beta-GeTe by LDA => Voigt–Reuss–Hill shear modulus 48.81 GPa, aggregate Young's modulus Y (VRH) 114.3 GPa, elastic stiffness coefficient c11 176.8 GPa, elastic stiffness coefficient c12 -1.42 GPa, elastic stiffness coefficient c44 31.86 GPa; vs experiment: GeTe (R3m): shear modulus = 23.4 GPa (ultrasonic pulse-echo time of flight), Young's modulus = 50.9 GPa (resonant ultrasound spectroscopy at room temperature)
Ni-W-Sn compound Ni₂WSn (Fm3̄m, No. 225), lattice parameters set to Ni₂MnSn values by revPBE => electronic density of states near the Fermi level (within about 0.2 eV) 1.040 states/eV per atom, average Fermi velocity 2.911 10⁵ m/s, largest local spin magnetic moment μ_spin 0.000 μ_B